First-principles data

Task: estimate the LAK result for the (11-20) surface of Zn$_3$Cd$_2$S$_3$Se$_2$ [R3m] (3.9 Å film).
Answer: ionization potential (IP) 6.19 eV

Task: estimate the PBE+D3(BJ) result for ZrTiSe4 [P2/m].
Answer: mean layer spacing 5.928 angstrom

Task: estimate the LDA result for Na$_2$SeO$_4$ [Fddd].
Answer: ΔH$_f$ -1.46 eV atom⁻¹
Experimentally, it has a formation enthalpy of -258 kcal/mol (298 K).

Q: What does optB88-vdW give for Cu$_2$NiPt [C2/m] (remark: doubtful)?
A: The average Fermi velocity is 4.419 10⁵ m/s.

Q: What does LDA give for AuCuSn2 [Imm2]?
A: The density of states N(E) averaged over approximately E$_F$ ± 0.2 eV is 0.338 states/eV per atom.

Task: estimate the EAM (force field) result for the (111) surface of PdPt3 [Pm-3m] (4.6 Å film).
Answer: surface energy 2.03 J m-2

Task: estimate the MS2 result for the (11-20) surface of GaAlNP [P3m1] (6.9 Å film).
Answer: conduction band minimum below the vacuum level 3.54 eV

Q: What does HSE06@PBE give for the (001) surface of B1 ZnO (10.8 Å film)?
A: The ionization potential (IP) is 6.59 eV.
In the lab, ZnO (P63mc) shows an ionisation energy of 7.92 eV.

Task: estimate the r2SCAN+D3(BJ)-ATM result for P substituting for Te in MgZn3S3Te [P3m1] (1 in 4) (remark: doubtful: the moment doesn't fit the electron count, so bands are partly filled on this k-mesh).
Answer: total spin magnetic moment of the cell 0.556 μB and max. atomic spin moment m$_s$ 0.079 μB

Task: estimate the PBEsol result for Ga$_4$CdMgO$_8$ [F-43m].
Answer: average ε$_∞$ 4.091, polarization-averaged long-wavelength refractive index 2.023 and birefringence Δn (n$_e$ − n$_o$) 0.000

Q: What does PBE give for the (001) surface of Pt2Pd3 [Immm] (13.9 Å film)?
A: The average distance from each atom to its closest neighbor is 2.745 angstrom, the vertical distance between the film's topmost and bottommost nuclei is 12.38 angstrom and the shortest interatomic contact is 2.720 angstrom.

Task: estimate the LDA result for Si substituting for Ge (next to 5 Ge, 3 Nb and 2 Ta) in Ta2NbGe6 [C222] (4.17% Si).
Answer: density of states N(E) averaged over approximately E$_F$ ± 0.4 eV 0.338 states/eV per atom

Q: What does PBEsol+D3(BJ)-ATM give for HgTe [F-43m]?
A: The incompressibility is 47 GPa.
In experiments on it, the bulk modulus is 43 GPa (zincblende).

Q: What does PBE give for Sb substituting for Te in a sheet of TiSeTe (1 in 12)?
A: The lattice constant a is 3.637 angstrom, the z$_{max}$ − z$_{min}$ of the atomic positions is 3.404 angstrom, the mean distance between the dopant and its 3 nearest neighbours is 2.906 angstrom and the relative variation of the area per atom is -1.065 %.

Q: What does vdW-DF-cx give for a 2D slab of ZrHfS$_4$ [P2/m] (2 layers) (remark: doubtful)?
A: The electron effective mass is 0.41 m0.

Q: What does LDA give for $\mathrm{N_{O}}$ (site 3 of 3) in Ta$_2$O$_5$ [Cmmm] (20% N) (remark: doubtful)?
A: The total spin magnetic moment of the cell is 0.143 μB and the max. atomic spin moment m$_s$ is 0.081 μB.

Q: What does HSE06@PBE give for a 2D slab of BiSbSeTe$_2$ [C2/m] (1 layer)?
A: The calculated band-gap energy is 1.18 eV.

Q: What does PBE give for $\mathrm{Ir_{Al}}^{0}$ in IrAl$_2$ [P4/mmm] (24-atom cell)?
A: The mean radial displacement of the defect's first coordination shell (positive outward) is -0.046 angstrom and the maximum displacement of a host atom from its unrelaxed position is 0.271 angstrom.

Q: What does PBEsol give for the (11-20) surface of Li2NbBiO6 [R-3] (7.8 Å film)?
A: The average distance from each atom to its closest neighbor is 1.938 angstrom, the vertical distance between the film's topmost and bottommost nuclei is 7.125 angstrom and the shortest interatomic contact is 1.769 angstrom.

Task: estimate the optB88-vdW result for Zr$_3$HfC$_2$N$_2$ [Cmmm].
Answer: volume 12.4 Å3/atom

Task: estimate the rev-vdW-DF2 result for VFeN$_2$Cl$_2$ [P-6m2].
Answer: density of states N(E) averaged over approximately E$_F$ ± 0.4 eV 0.435 states/eV per atom, spin polarization near E$_F$ -10.68 % and max. atomic spin moment m$_s$ 3.401 μB

Task: estimate the r²SCAN result for $\mathrm{Mg_{P}}^{0}$ in Pd$_5$MgP [P4/mmm] (28-atom cell, from the pure elements).
Answer: E$_{form}$ 2.27 eV

Q: What does PBEsol give for CsCl-type AlNi?
A: The density of states N(E) averaged over approximately E$_F$ ± 0.2 eV is 0.406 states/eV per atom and the average Fermi velocity is 7.475 10⁵ m/s.

Q: What does r²SCAN give for the (10-10) surface of PdNi2 [P-3m1] (9.1 Å film)?
A: The magnetization M is 0.63 μ_B/atom.

Q: What does SCAN give for a 2D slab of SnZrS$_2$Se$_2$ [Pm] (3 layers) (remark: doubtful)?
A: The work function is 6.29 eV.

Task: estimate the HSE06 result for a 2D slab of NbScN$_2$Br$_2$ [Pmm2] (2 layers).
Answer: calculated band-gap energy 0.72 eV

Task: estimate the PBE result for the (100) surface of SiGe [Pmma] (3.9 Å film, hydrogen-capped).
Answer: ionization potential (IP) 5.01 eV

Task: estimate the PBE+D3(BJ) result for a 2D slab of TiZrSe$_2$Te$_2$ [Pm] (3 layers).
Answer: average distance from each atom to its closest neighbor 2.651 angstrom, z$_{max}$ − z$_{min}$ of the atomic positions 16.00 angstrom and mean layer spacing 6.287 angstrom

Task: estimate the HSE06@PBE result for the (100) surface of ZrSe2 [Pca21] (10.0 Å film).
Answer: calculated direct gap E$_g$,dir 1.861 eV
Measurements on bulk ZrSe2 (P-3m1) find a smallest direct gap of 1.61 eV.

Q: What does PBE+D3(BJ) give for a 2D slab of AlInS$_3$ [Cm] (3 layers)?
A: The calculated band-gap energy is 0.99 eV.

Q: What does r2SCAN+rVV10 give for $\mathrm{I_{Se}}$ in Zn$_2$SSe [P3m1] (under +1% of biaxial strain in the (0001) plane, 11.1% I)?
A: The calculated widest band gap in the vicinity of the Fermi level is 2.036 eV and the calculated occupied-unoccupied gap is 0.000 eV.

Task: estimate the r2SCAN+rVV10 result for CuIn5O8 [F-43m].
Answer: density of states N(E) averaged over approximately E$_F$ ± 0.4 eV 0.205 states/eV per atom